Relaxed structures from a DFT study of P on S's site in Sb2S3 (Pnma)

They can include metastable forms and reference structures, such as a clean host or a free molecule. Learned potentials proposed many of the starting structures, and made any amorphous part.

A periodic cell (PS71Sb48, charge -1), relaxed in r2SCAN+rVV10:
120
Lattice="0 11.4668 -11.2231 0 -11.4668 -11.2231 -11.522 0 -11.2231" pbc="T T T"
S -11.516 -0.512 -29.831
Sb -11.518 3.219 -29.636
Sb -9.595 -1.159 -28.071
Sb -11.518 -4.557 -27.298
S -7.643 1.431 -27.019
S -11.52 1.467 -26.983
S -11.516 -2.284 -26.317
S -7.682 -2.287 -26.323
Sb -9.619 2.543 -25.684
S -9.599 -5.209 -25.55
S -9.593 6.252 -25.544
S -9.584 0.49 -24.222
S -5.742 0.509 -24.223
Sb -9.599 -3.191 -24.022
Sb -5.762 -3.18 -24.026
P -11.519 3.443 -23.542
S -7.663 3.423 -23.491
S -11.51 -8.026 -23.44
S -11.517 -4.286 -22.76
S -7.679 -4.289 -22.764
S -11.516 7.194 -22.765
S -7.665 7.19 -22.772
Sb -11.517 -10.289 -22.451
Sb -11.517 1.155 -22.458
Sb -7.675 1.172 -22.474
Sb -3.838 1.189 -22.48
Sb -9.685 4.511 -21.904
Sb -9.582 -6.917 -21.694
Sb -5.784 4.591 -21.624
S -9.584 -1.453 -21.384
S -5.758 -1.446 -21.387
S -1.917 -1.447 -21.389
S -9.595 10.019 -21.387
S -9.599 -9.17 -20.686
S -9.578 2.316 -20.742
S -5.756 2.295 -20.707
S -1.914 2.293 -20.693
Sb -7.673 -2.552 -20.125
Sb -11.517 -2.537 -20.121
Sb -3.835 -2.546 -20.128
Sb -11.517 8.927 -20.123
Sb -7.675 8.921 -20.127
S -11.509 5.213 -20.047
S -7.675 -6.256 -19.908
S -3.885 -6.199 -19.912
S -3.835 5.207 -19.921
S -7.619 5.26 -19.93
S -11.515 -0.512 -18.611
S -7.675 -0.524 -18.609
S -3.838 -0.521 -18.607
S -7.672 10.947 -18.607
Sb -11.509 3.249 -18.487
Sb -7.671 3.258 -18.466
Sb -7.678 -8.283 -18.361
Sb -3.832 3.188 -18.37
S -9.6 -3.438 -17.838
S -5.751 -3.436 -17.831
S -1.915 -3.427 -17.838
S -9.598 8.04 -17.838
S -5.76 8.033 -17.83
S -1.894 -7.146 -17.181
S -9.602 4.323 -17.184
S -9.601 -7.162 -17.136
S -5.769 -7.193 -17.102
S -5.739 4.281 -17.108
S -1.918 4.306 -17.137
Sb -9.592 -1.166 -16.858
Sb -5.746 -1.158 -16.851
Sb -5.764 10.31 -16.851
Sb -1.912 -1.159 -16.849
Sb -11.517 -4.558 -16.078
Sb -7.665 -4.562 -16.077
Sb -3.835 -4.558 -16.085
Sb -7.678 6.911 -16.087
Sb -3.847 6.907 -16.077
S -3.805 -10.035 -15.794
S -11.508 1.436 -15.796
S -7.699 1.43 -15.794
S -3.871 1.429 -15.793
S -11.516 -2.295 -15.088
S -7.677 -2.294 -15.089
S -3.827 -2.289 -15.101
S -3.833 9.175 -15.089
Sb -5.743 -8.944 -14.551
Sb -5.769 2.521 -14.551
Sb -1.904 -8.941 -14.523
Sb -9.599 2.526 -14.52
Sb -1.903 2.543 -14.458
S -5.751 -5.204 -14.326
S -1.913 -5.209 -14.326
S -5.762 6.264 -14.327
S -1.919 6.253 -14.321
S -1.896 -10.953 -12.991
S -9.605 0.515 -12.987
S -5.771 0.517 -12.991
S -1.934 0.492 -12.995
Sb -9.591 -3.184 -12.817
Sb -5.752 -3.179 -12.804
Sb -1.916 -3.19 -12.8
Sb -1.923 8.283 -12.815
S -3.844 3.427 -12.261
S -3.81 -8.028 -12.24
S -7.697 3.445 -12.223
S -3.833 -4.288 -11.541
S -3.846 7.189 -11.549
Sb -7.675 1.191 -11.247
Sb -3.838 1.176 -11.243
Sb -1.827 4.51 -10.681
Sb -1.927 -6.916 -10.468
Sb -5.728 4.603 -10.371
S -1.928 -1.453 -10.161
S -5.753 -1.447 -10.163
S -5.753 2.302 -9.466
S -1.929 2.318 -9.514
Sb -3.837 -2.552 -8.9
S 0.001 -6.242 -8.713
S -3.834 -0.522 -7.385
Sb -3.829 3.256 -7.237
S -1.911 -3.437 -6.614
Sb -1.918 -1.164 -5.635

A periodic cell (PS71Sb48, charge +1), relaxed in r2SCAN+rVV10:
120
Lattice="0 11.4668 -11.2231 0 -11.4668 -11.2231 -11.522 0 -11.2231" pbc="T T T"
S -11.518 -0.529 -29.834
Sb -9.598 -1.185 -28.093
S -7.647 1.416 -27.074
S -11.469 1.466 -27.05
S -7.669 -2.301 -26.304
Sb -9.539 2.841 -26.265
S -9.604 6.269 -25.564
S -9.6 -5.213 -25.53
S -5.833 0.554 -24.208
S -9.856 1.153 -24.071
Sb -9.594 -3.196 -24.007
Sb -5.742 -3.211 -24.028
P -11.085 2.864 -23.627
S -7.652 3.542 -23.326
S -11.506 -4.297 -22.75
S -7.661 -4.303 -22.764
S -7.698 7.16 -22.758
Sb -3.934 1.171 -22.515
Sb -7.763 1.294 -22.277
Sb -9.635 4.463 -21.857
Sb -9.64 -6.904 -21.741
Sb -5.809 4.641 -21.577
S -9.567 -1.463 -21.389
S -5.744 -1.431 -21.408
S -1.917 -1.447 -21.402
S -9.615 10.006 -21.408
S -9.625 -9.166 -20.714
S -5.78 2.309 -20.672
S -1.941 2.295 -20.684
S -9.601 2.303 -20.612
Sb -11.495 -2.568 -20.102
Sb -7.657 -2.548 -20.131
Sb -3.84 -2.529 -20.136
Sb -7.707 8.902 -20.128
S -7.684 -6.255 -20.01
S -3.783 -6.305 -19.953
S -3.833 5.19 -19.854
S -7.679 5.26 -19.886
Sb -7.614 -8.31 -18.608
S -11.518 -0.518 -18.626
S -7.658 -0.519 -18.616
S -3.829 -0.516 -18.6
S -7.69 10.93 -18.619
Sb -0.094 3.157 -18.529
Sb -7.695 3.222 -18.43
Sb -3.838 3.161 -18.301
S -9.589 -3.429 -17.869
S -5.743 -3.43 -17.819
S -1.915 -3.437 -17.829
S -9.606 8.007 -17.829
S -5.778 8.013 -17.842
S -9.588 -7.203 -17.276
S -5.765 -7.138 -17.231
S -1.946 -7.175 -17.069
S -9.617 4.305 -17.125
S -5.75 4.268 -17.08
S -1.896 4.271 -17.127
Sb -9.577 -1.167 -16.87
Sb -5.755 10.278 -16.858
Sb -5.745 -1.153 -16.843
Sb -1.928 -1.177 -16.849
Sb -3.843 -4.551 -16.07
Sb -0.001 -4.554 -16.055
Sb -7.663 -4.538 -16.083
Sb -7.69 6.903 -16.062
Sb -3.847 6.895 -16.086
S -3.87 -9.979 -15.773
S -7.706 1.418 -15.795
S -3.801 1.441 -15.733
S -7.686 -2.279 -15.1
S -3.831 -2.286 -15.079
S -0.001 -2.291 -15.071
S -3.834 9.169 -15.11
Sb -5.738 2.533 -14.577
Sb -5.786 -8.925 -14.503
Sb -1.931 -8.886 -14.46
Sb -9.601 2.534 -14.547
Sb -1.772 2.497 -14.355
S -5.77 -5.218 -14.332
S -1.925 -5.228 -14.309
S -5.746 6.239 -14.325
S -1.913 6.238 -14.345
S -1.963 -10.958 -13.008
S -9.642 0.514 -12.997
S -5.843 0.472 -13.033
S -1.962 0.41 -12.924
Sb -9.615 -3.194 -12.788
Sb -5.77 -3.211 -12.786
Sb -1.922 -3.215 -12.797
Sb -1.914 8.243 -12.8
S -3.879 3.346 -12.255
S -3.874 -8.021 -12.236
S -0.043 -8.032 -12.233
S -7.699 3.425 -12.217
S -3.853 -4.31 -11.53
S -3.82 7.147 -11.534
S 0 7.141 -11.542
Sb -0.087 -10.3 -11.252
Sb -7.792 1.133 -11.252
Sb -4.025 1.068 -11.317
Sb -0.338 0.96 -10.901
Sb -5.783 4.493 -10.597
Sb -1.994 -6.901 -10.442
Sb -1.938 4.521 -10.267
S -5.781 -1.481 -10.169
S -1.95 -1.525 -10.146
S -5.787 2.282 -9.485
S -2 2.193 -9.389
Sb -3.881 -2.585 -8.869
Sb -0.013 8.918 -8.906
S -0.012 -6.251 -8.729
S -0.063 5.172 -8.663
S -3.856 -0.536 -7.387
Sb -3.847 3.145 -7.052
Sb -0.016 3.19 -7.089
S -1.918 -3.437 -6.636
Sb -1.911 -1.18 -5.638
Sb -0.007 -4.553 -4.865
S -0.02 1.452 -4.536
S 0 -2.287 -3.889

A periodic cell (PS71Sb48, charge +3), relaxed in r2SCAN+rVV10:
120
Lattice="0 11.4668 -11.2231 0 -11.4668 -11.2231 -11.522 0 -11.2231" pbc="T T T"
Sb -11.519 -2.544 -31.146
S -11.511 -0.486 -29.826
Sb -11.512 3.184 -29.603
Sb -9.591 -1.189 -28.025
S -11.516 1.348 -27.061
S -7.673 1.474 -27.045
S -11.516 -2.273 -26.394
S -7.745 -2.307 -26.322
Sb -9.67 2.421 -25.704
S -9.676 -5.205 -25.519
S -9.777 6.195 -25.342
S -9.593 0.414 -24.253
S -5.78 0.513 -24.218
P -11.505 5.621 -24.17
Sb -9.63 -3.151 -23.992
Sb -5.852 -3.112 -24.037
S -11.512 -8.081 -23.483
S -7.719 3.417 -23.447
S -7.734 -4.281 -22.759
Sb -11.515 1.323 -22.754
S -11.494 7.197 -22.764
S -11.52 -4.281 -22.711
Sb -11.517 -10.313 -22.454
Sb -3.821 1.148 -22.462
Sb -7.65 1.166 -22.443
Sb -5.72 4.506 -21.774
Sb -9.61 -6.932 -21.689
S -5.81 -1.438 -21.459
Sb -9.566 4.491 -21.502
S -1.94 -1.506 -21.376
S -9.606 -1.413 -21.399
S -9.565 9.957 -21.381
S -9.606 -9.211 -20.726
S -5.77 2.279 -20.727
S -1.903 2.255 -20.727
S -9.595 2.244 -20.588
Sb -7.704 -2.597 -20.251
Sb -3.866 -2.606 -20.276
Sb -7.637 8.859 -20.273
Sb -11.518 -2.573 -20.221
S -7.687 -6.277 -19.977
S -7.71 5.241 -19.953
S -3.821 5.19 -19.979
S -11.518 -6.279 -19.932
S -3.798 -6.225 -19.947
S -11.515 5.215 -19.823
S -7.677 -0.589 -18.629
S -3.932 -0.594 -18.634
S -11.514 -0.528 -18.603
S -7.576 10.872 -18.633
Sb -7.697 -8.258 -18.38
Sb -11.518 3.134 -18.382
Sb -7.678 3.183 -18.401
Sb -3.809 3.208 -18.379
S -1.903 -3.424 -17.896
S -9.611 8.039 -17.885
S -9.587 -3.457 -17.84
S -5.793 -3.521 -17.743
S -5.713 7.94 -17.741
S -5.774 -7.112 -17.172
S -5.728 4.357 -17.173
S -9.615 -7.177 -17.117
S -1.928 -7.218 -17.109
S -9.582 4.247 -17.116
S -1.894 4.288 -17.117
Sb -5.775 10.335 -16.955
Sb -9.621 -1.141 -16.895
Sb -5.727 -1.128 -16.939
Sb -1.918 -1.182 -16.82
Sb -11.517 -4.428 -16.4
Sb -7.411 -4.574 -16.117
Sb 0 -4.568 -16.139
Sb -4.107 6.883 -16.114
Sb -3.706 -4.607 -15.997
Sb -7.805 6.853 -15.999
S -3.866 -10.028 -15.806
S -11.517 1.4 -15.778
S -7.644 1.441 -15.81
S -3.834 1.475 -15.824
S -11.519 -2.297 -15.142
S -3.767 -2.299 -15.106
S -7.732 -2.407 -14.935
S -3.774 9.051 -14.92
Sb -1.927 -8.957 -14.533
Sb -5.783 -8.937 -14.513
Sb -1.837 2.424 -14.48
Sb -9.589 2.507 -14.533
Sb -5.729 2.528 -14.519
S -5.636 -5.208 -14.301
S -1.841 -5.203 -14.29
S -5.875 6.253 -14.298
S -1.729 6.182 -14.107
S -1.946 -10.982 -13.003
S -1.915 0.419 -13.026
S -9.561 0.486 -13.002
S -5.728 0.519 -12.994
Sb -9.438 -3.033 -12.905
Sb -2.084 8.431 -12.937
Sb -5.663 -3.104 -12.821
Sb -1.884 -3.148 -12.766
S -3.843 -8.043 -12.232
S -7.665 3.426 -12.229
S -3.789 3.429 -12.224
S -7.596 -4.194 -11.597
S -3.912 7.274 -11.598
S -3.782 -4.273 -11.535
Sb -7.685 1.147 -11.241
Sb -3.854 1.183 -11.215
Sb -5.796 4.509 -10.551
Sb -1.904 -6.93 -10.464
Sb -1.95 4.504 -10.282
S -5.705 -1.436 -10.238
S -1.908 -1.41 -10.174
S -5.739 2.282 -9.501
S -1.911 2.252 -9.383
Sb -3.808 -2.598 -9.029
S -3.835 -0.585 -7.41
Sb -3.828 3.183 -7.171
S -1.925 -3.458 -6.62
Sb -1.874 -1.143 -5.677

A periodic cell (PS71Sb48, charge +2, atomic moments summing to 0.5 μB), relaxed in r2SCAN+rVV10:
120
Lattice="0 11.4668 -11.2231 0 -11.4668 -11.2231 -11.522 0 -11.2231" pbc="T T T"
Sb -11.517 3.138 -29.689
Sb -9.605 -1.197 -28.024
S -11.52 1.428 -27.064
S -7.66 1.439 -27.045
S -7.71 -2.326 -26.272
Sb -9.628 2.652 -25.95
S -9.654 -5.211 -25.481
S -9.868 6.114 -25.378
S -9.633 0.594 -24.278
S -5.787 0.531 -24.218
Sb -5.757 -3.169 -24.049
Sb -9.62 -3.143 -23.984
S -7.699 3.483 -23.431
S -7.687 -4.254 -22.755
S -7.697 7.186 -22.738
Sb -7.745 1.2 -22.498
Sb -3.875 1.17 -22.461
Sb -5.755 4.532 -21.754
Sb -9.589 -6.895 -21.656
Sb -9.595 4.565 -21.55
S -9.602 -1.405 -21.383
S -5.768 -1.419 -21.416
S -1.962 -1.427 -21.331
S -9.58 10.037 -21.328
S -9.603 -9.175 -20.7
S -9.623 2.285 -20.653
S -5.788 2.307 -20.693
S -1.92 2.291 -20.699
Sb -3.869 -2.553 -20.171
Sb -7.682 -2.548 -20.203
Sb -7.671 8.912 -20.166
S -11.517 -6.254 -19.901
S -7.694 -6.252 -19.942
S -3.772 -6.252 -19.949
S -7.759 5.221 -19.936
S -3.826 5.215 -19.939
S -7.676 -0.583 -18.573
S -0.011 -0.495 -18.552
Sb -7.639 -8.287 -18.458
S -3.93 -0.591 -18.548
Sb -3.883 3.173 -18.459
S -7.613 10.878 -18.546
Sb -7.719 3.153 -18.409
S -9.603 -3.468 -17.855
S -5.791 -3.511 -17.756
S -1.938 -3.455 -17.81
S -5.76 7.947 -17.765
S -9.612 8.012 -17.811
S -5.74 -7.149 -17.197
S -5.786 4.311 -17.197
S -9.6 -7.24 -17.14
S -1.934 -7.215 -17.101
S -9.607 4.249 -17.105
S -1.918 4.226 -17.142
Sb -9.632 -1.192 -16.823
Sb -5.804 -1.174 -16.813
Sb -1.945 -1.196 -16.802
Sb -5.739 10.282 -16.82
Sb -7.491 -4.569 -16.179
Sb -4.064 6.898 -16.186
Sb -0.017 -4.564 -16.072
Sb -3.76 -4.612 -15.976
Sb -7.794 6.848 -15.982
S -3.861 -10.037 -15.786
S -7.678 1.431 -15.791
S -3.863 1.447 -15.83
S -0.011 -2.292 -15.085
S -7.757 -2.411 -15.03
S -3.836 -2.32 -15.044
S -3.781 9.054 -15.031
Sb -1.889 2.668 -14.745
Sb -5.778 -8.932 -14.53
Sb -1.933 -8.944 -14.509
Sb -9.606 2.521 -14.513
Sb -5.754 2.539 -14.541
S -5.74 -5.236 -14.298
S -1.892 -5.21 -14.254
S -5.807 6.23 -14.303
S -1.677 6.117 -14.161
P -0.014 4.949 -13.511
S -1.893 0.601 -13.063
S -1.957 -10.957 -12.978
S -9.578 0.51 -12.983
S -5.744 0.532 -13.007
Sb -5.786 -3.171 -12.82
Sb -1.927 -3.142 -12.76
Sb -9.667 -3.197 -12.666
Sb -1.879 8.271 -12.671
S -3.864 -8.01 -12.203
S -0.006 -8.037 -12.243
S -7.665 3.455 -12.222
S -3.833 3.48 -12.226
S -3.853 -4.253 -11.525
S -0.011 -4.255 -11.49
S -3.848 7.188 -11.517
Sb -0.012 1.068 -11.385
Sb -0.003 -10.286 -11.256
Sb -3.789 1.198 -11.288
S -0.013 7.274 -11.299
Sb -7.652 1.174 -11.245
Sb -5.753 4.521 -10.566
Sb -1.918 -6.901 -10.441
Sb -1.907 4.57 -10.315
S -5.775 -1.417 -10.192
S -1.941 -1.403 -10.156
S -5.74 2.305 -9.489
S -1.906 2.282 -9.441
Sb -3.861 -2.547 -8.974
Sb -0.01 -2.534 -8.932
Sb -0.011 8.94 -8.808
S -0.003 5.219 -8.585
S -3.863 -0.577 -7.35
S -0.011 -0.537 -7.341
Sb -3.813 3.156 -7.186
Sb -0.008 3.143 -7.134
S -1.935 -3.468 -6.635
Sb -1.915 -1.195 -5.596
Sb -0.013 -4.501 -5.116
S -0.011 1.411 -4.53
S -0.01 -2.335 -3.925

A periodic cell (PS71Sb48, charge +5), relaxed in r2SCAN+rVV10:
120
Lattice="0 11.4668 -11.2231 0 -11.4668 -11.2231 -11.522 0 -11.2231" pbc="T T T"
Sb -9.607 -1.215 -28.025
S -7.76 1.427 -26.937
S -7.748 -2.328 -26.321
Sb -9.662 2.62 -25.922
S -9.679 -5.237 -25.514
S -9.795 6.176 -25.326
S -5.782 0.501 -24.219
S -9.738 0.661 -24.143
Sb -9.649 -3.193 -24.009
Sb -5.882 -3.144 -24.026
S -7.684 3.453 -23.436
S -11.508 7.175 -22.766
S -7.749 -4.296 -22.743
Sb -11.517 -10.335 -22.462
Sb -7.707 1.177 -22.479
Sb -3.861 1.137 -22.442
Sb -11.499 0.739 -22.28
Sb -5.731 4.497 -21.769
Sb -9.613 -6.926 -21.655
Sb -9.57 4.561 -21.549
S -9.64 -1.471 -21.373
S -1.946 -1.525 -21.383
S -5.804 -1.442 -21.438
S -9.594 9.936 -21.393
S -9.725 2.223 -20.787
S -9.596 -9.209 -20.698
S -5.784 2.28 -20.697
S -1.927 2.256 -20.694
Sb -3.872 -2.627 -20.266
Sb -7.666 8.837 -20.27
Sb -7.673 -2.58 -20.191
S -11.52 -6.28 -19.908
S -7.7 -6.272 -19.944
Sb -0.011 -2.56 -19.923
S -7.777 5.171 -19.948
S -3.823 5.194 -19.942
S -11.52 5.206 -19.832
S -7.688 -0.581 -18.605
S -3.929 -0.607 -18.619
S -0.004 -0.503 -18.598
S -7.613 10.855 -18.624
Sb -7.665 -8.304 -18.49
Sb -3.851 3.166 -18.483
Sb 0 3.127 -18.429
Sb -7.704 3.124 -18.304
S -1.916 -3.449 -17.88
S -9.625 8.013 -17.873
S -9.611 -3.466 -17.835
S -5.818 -3.528 -17.765
S -5.724 7.93 -17.751
S -5.736 -7.181 -17.194
S -5.79 4.289 -17.192
S -9.601 -7.245 -17.134
S -1.919 -7.209 -17.078
S -1.919 4.228 -17.139
S -9.615 4.261 -17.081
Sb -9.631 -1.155 -16.859
Sb -5.734 -1.162 -16.923
Sb -5.805 10.31 -16.943
Sb -1.945 -1.204 -16.822
Sb -7.437 -4.57 -16.127
Sb -0.011 -4.572 -16.135
Sb -4.106 6.888 -16.112
Sb -3.725 -4.629 -16.001
Sb -7.819 6.832 -15.993
S 0 1.377 -15.859
S -3.881 -10.019 -15.797
S -7.653 1.455 -15.799
S -3.762 1.433 -15.719
S -3.801 -2.319 -15.113
S -0.01 -2.293 -15.143
S -7.751 -2.415 -14.955
S -3.785 9.045 -14.932
Sb -1.862 2.611 -14.685
Sb -1.933 -8.975 -14.501
Sb -5.788 -8.932 -14.456
Sb -9.604 2.498 -14.508
Sb -5.736 2.539 -14.446
S -5.669 -5.231 -14.311
S -1.873 -5.231 -14.294
S -5.877 6.233 -14.299
S -1.742 6.164 -14.088
S -1.957 -10.996 -12.979
S -9.571 0.479 -12.984
S -5.74 0.498 -13
P 0 5.601 -12.958
Sb -9.454 -3.039 -12.864
S -1.776 0.664 -12.92
Sb -2.098 8.428 -12.899
Sb -1.901 -3.19 -12.78
Sb -5.669 -3.146 -12.814
S -3.865 -8.051 -12.219
S -0.005 -8.083 -12.228
S -7.653 3.414 -12.23
S -3.841 3.459 -12.229
S -7.619 -4.224 -11.586
S -3.921 7.258 -11.584
S -3.802 -4.3 -11.524
S -0.018 -4.311 -11.499
Sb -3.789 1.187 -11.262
Sb -7.65 1.137 -11.226
Sb -5.779 4.493 -10.572
Sb -1.903 -6.938 -10.45
Sb -1.93 4.587 -10.298
S -1.914 -1.472 -10.152
S -5.742 -1.445 -10.225
S -1.8 2.24 -9.571
S -5.74 2.285 -9.482
Sb -3.87 -2.588 -8.982
Sb -0.015 -2.643 -8.916
S -3.752 5.179 -8.723
S -3.859 -0.587 -7.389
S -0.013 -0.569 -7.368
Sb -3.822 3.132 -7.099
Sb -0.005 3.148 -7.093
S -1.942 -3.468 -6.608
Sb -1.901 -1.156 -5.638
Sb -0.012 -4.446 -5.155
S -0.007 1.397 -4.55
S -0.012 -2.308 -3.916

A periodic cell (PS71Sb48, charge +4, atomic moments summing to 0.5 μB), relaxed in r2SCAN+rVV10:
120
Lattice="0 11.4668 -11.2231 0 -11.4668 -11.2231 -11.522 0 -11.2231" pbc="T T T"
Sb -9.606 -1.206 -28.034
S -7.734 1.452 -27.002
S -7.756 -2.32 -26.328
Sb -9.654 2.499 -25.832
S -9.691 -5.221 -25.517
S -9.798 6.159 -25.322
S -9.645 0.507 -24.244
S -5.803 0.515 -24.209
Sb -9.646 -3.162 -24.013
Sb -5.878 -3.121 -24.037
S -7.728 3.446 -23.435
S -7.757 -4.28 -22.755
S -11.51 7.146 -22.751
Sb -3.845 1.139 -22.461
Sb -7.682 1.193 -22.439
Sb -5.731 4.509 -21.788
Sb -9.627 -6.924 -21.68
S -5.823 -1.433 -21.453
Sb -9.562 4.526 -21.463
S -1.957 -1.516 -21.379
S -9.637 -1.414 -21.393
S -9.582 9.944 -21.388
S -9.609 -9.207 -20.728
S -5.787 2.286 -20.725
S -1.925 2.259 -20.727
S -9.608 2.256 -20.584
Sb -3.885 -2.611 -20.273
Sb -7.652 8.854 -20.272
Sb -7.715 -2.581 -20.242
S -7.707 -6.268 -19.975
S -3.828 5.197 -19.978
S -3.812 -6.225 -19.917
Sb -0.015 -2.552 -19.925
S -7.723 5.232 -19.924
S -7.699 -0.589 -18.614
S -3.951 -0.599 -18.625
S -0.004 -0.495 -18.607
S -7.593 10.866 -18.626
Sb -7.697 -8.259 -18.437
Sb -0.004 3.148 -18.421
Sb -7.687 3.162 -18.362
Sb -3.836 3.205 -18.435
S -1.919 -3.44 -17.895
S -9.626 8.022 -17.888
S -9.604 -3.467 -17.835
S -5.823 -3.533 -17.749
S -5.719 7.924 -17.743
S -5.794 -7.131 -17.168
S -5.737 4.34 -17.17
S -9.626 -7.212 -17.136
S -1.943 -7.229 -17.087
S -9.601 4.237 -17.098
S -1.906 4.257 -17.138
Sb -5.786 10.31 -16.958
Sb -9.64 -1.155 -16.871
Sb -5.752 -1.155 -16.937
Sb -1.942 -1.197 -16.827
Sb -7.43 -4.587 -16.112
Sb -0.013 -4.573 -16.144
Sb -4.118 6.865 -16.109
Sb -3.724 -4.624 -15.996
Sb -7.826 6.838 -15.997
S -0.005 1.36 -15.876
S -3.902 -10.022 -15.792
S -7.644 1.449 -15.794
S -3.797 1.458 -15.78
S -0.011 -2.284 -15.17
S -3.788 -2.312 -15.113
S -7.758 -2.422 -14.934
S -3.782 9.03 -14.916
Sb -1.879 2.505 -14.61
Sb -1.942 -8.961 -14.528
Sb -5.795 -8.924 -14.471
Sb -9.601 2.508 -14.531
Sb -5.744 2.547 -14.469
S -5.654 -5.222 -14.298
S -1.86 -5.213 -14.294
S -5.893 6.242 -14.296
S -1.742 6.147 -14.085
S -1.964 -10.989 -12.998
S -9.577 0.482 -13.001
S -5.737 0.513 -12.994
S -1.888 0.512 -13.022
Sb -9.459 -3.06 -12.88
P -0.001 5.58 -12.946
Sb -2.099 8.409 -12.916
Sb -1.897 -3.16 -12.783
Sb -5.674 -3.116 -12.821
S -0.009 -8.081 -12.258
S -3.869 -8.048 -12.238
S -7.663 3.422 -12.245
S -3.816 3.449 -12.226
S -7.605 -4.206 -11.586
S -3.937 7.266 -11.587
S -3.793 -4.274 -11.534
S -0.012 -4.283 -11.499
Sb -0.007 1.058 -11.353
Sb -0.008 -10.323 -11.245
Sb -7.689 1.142 -11.245
Sb -3.856 1.2 -11.224
Sb -5.796 4.509 -10.576
Sb -1.906 -6.931 -10.472
S -5.725 -1.434 -10.237
S -1.91 -1.414 -10.172
Sb -1.961 4.544 -10.22
S -5.751 2.289 -9.509
S -1.927 2.26 -9.379
Sb -3.831 -2.584 -9.021
Sb -0.012 -2.588 -8.976
S -0.005 -6.278 -8.71
S -0.009 5.222 -8.559
S -3.847 -0.585 -7.4
S -0.01 -0.544 -7.365
Sb -0.013 3.119 -7.131
Sb -3.846 3.166 -7.141
S -1.942 -3.467 -6.613
Sb -1.887 -1.155 -5.655
Sb -0.012 -4.44 -5.179
S -0.01 1.393 -4.549
S -0.015 -2.317 -3.913

A periodic cell (PS35Sb24, charge +3), relaxed in r2SCAN+rVV10 with forces of up to 0.13 eV/Å left:
60
Lattice="0 0 -11.2231 0 -11.4668 0 -11.522 0 0" pbc="T T T"
Sb -7.782 -10.292 -11.219
Sb -0.162 -10.773 -11.012
Sb -2.011 -6.733 -10.54
Sb -5.81 -6.932 -10.439
Sb -9.656 -6.986 -10.276
S -9.586 -1.588 -10.166
S -1.839 -1.584 -10.198
S -5.734 -1.461 -10.238
S -1.762 -9.095 -9.736
S -9.724 -9.3 -9.475
S -5.838 -9.186 -9.452
Sb -7.61 -2.68 -9.094
Sb -3.824 -2.594 -8.962
S -7.842 -6.308 -8.685
S -0.042 -6.231 -8.665
Sb -11.485 -2.663 -8.72
S -4.055 -6.216 -8.584
S -3.778 -0.554 -7.456
S -11.471 -0.571 -7.391
S -7.554 -0.641 -7.399
Sb -0.087 -8.296 -7.169
Sb -3.948 -8.249 -7.19
Sb -7.769 -8.364 -7.098
S -1.866 -3.467 -6.651
S -9.553 -3.473 -6.638
S -5.603 -3.513 -6.561
S -9.68 -7.217 -5.872
S -5.873 -7.245 -5.863
S -1.98 -7.218 -5.863
Sb -5.675 -1.13 -5.777
Sb -1.806 -1.193 -5.652
Sb -9.475 -1.209 -5.582
Sb -11.373 -4.546 -4.981
Sb -3.941 -4.553 -4.941
Sb -7.611 -4.618 -4.835
S -0.059 -10.105 -4.634
S -3.839 -10.035 -4.471
S -7.832 -10.016 -4.437
S -11.452 -2.307 -3.913
S -7.613 -2.294 -3.921
S -3.641 -2.434 -3.72
Sb -1.914 -8.918 -3.426
Sb -9.746 -8.896 -3.308
S -9.484 -5.191 -3.16
Sb -5.83 -8.91 -3.148
S -5.744 -5.21 -3.121
S -1.647 -5.379 -2.864
S -5.782 -10.961 -1.733
S -9.827 -10.855 -1.652
S -1.891 -10.912 -1.682
Sb -9.419 -3.147 -1.7
Sb -1.937 -3.108 -1.68
Sb -5.693 -3.144 -1.588
P -0.258 -6.232 -1.431
S -7.733 -8.049 -1.016
S -3.894 -7.971 -0.989
S -11.337 -4.425 -0.387
S -3.777 -4.261 -0.368
S -7.597 -4.293 -0.342
Sb -3.885 -10.26 -0.004

A periodic cell (PS35Sb24, charge +5), relaxed in r2SCAN+rVV10 with forces of up to 0.14 eV/Å left:
60
Lattice="0 0 -11.2231 0 -11.4668 0 -11.522 0 0" pbc="T T T"
Sb -5.799 -6.952 -10.7
Sb -1.885 -6.97 -10.306
Sb -9.714 -6.949 -10.307
S -9.76 -1.409 -10.26
S -1.814 -1.441 -10.272
S -5.769 -1.408 -10.177
Sb -0.035 -10.951 -9.879
S -5.792 -9.249 -9.627
S -9.631 -9.288 -9.342
S -1.958 -9.291 -9.315
Sb -0.005 -2.725 -8.896
S -7.823 -6.329 -8.812
S -3.756 -6.324 -8.795
Sb -7.659 -2.44 -8.796
Sb -3.876 -2.449 -8.802
S -0.035 -6.22 -8.584
S -0.026 -0.478 -7.567
S -7.727 -0.364 -7.416
S -3.798 -0.381 -7.418
Sb -7.638 -8.303 -7.119
Sb -3.916 -8.307 -7.134
Sb -0.008 -8.324 -7.081
S -5.776 -3.237 -6.845
S -9.613 -3.335 -6.702
S -1.898 -3.348 -6.69
S -5.777 -7.021 -6.038
S -9.561 -7.162 -5.89
S -1.979 -7.196 -5.884
Sb -5.761 -1.001 -5.747
Sb -2.013 -1.153 -5.564
Sb -9.506 -1.149 -5.556
Sb -11.507 -4.463 -4.916
Sb -7.658 -4.47 -4.845
Sb -3.822 -4.487 -4.837
S -0.039 -9.926 -4.746
S -7.759 -9.925 -4.511
S -3.853 -9.937 -4.531
S -7.666 -2.133 -3.984
S -3.85 -2.142 -3.993
S -11.515 -2.244 -3.875
Sb -1.929 -8.708 -3.556
Sb -9.673 -8.687 -3.548
Sb -5.792 -8.815 -3.165
S -9.543 -5.13 -3.186
S -5.745 -5.054 -3.154
S -1.945 -5.148 -3.194
S -9.889 -10.88 -1.878
S -1.713 -10.93 -1.887
S -5.792 -10.937 -1.808
Sb -9.568 -3.154 -1.588
Sb -1.882 -3.158 -1.596
Sb -5.725 -3.122 -1.403
P -0.056 -9.972 -1.077
S -7.724 -8.03 -1.025
S -3.852 -8.04 -1.036
S -11.481 -4.309 -0.388
S -7.648 -4.289 -0.296
S -3.783 -4.285 -0.299
Sb -3.928 -10.31 -0.054
Sb -7.658 -10.291 -0.024
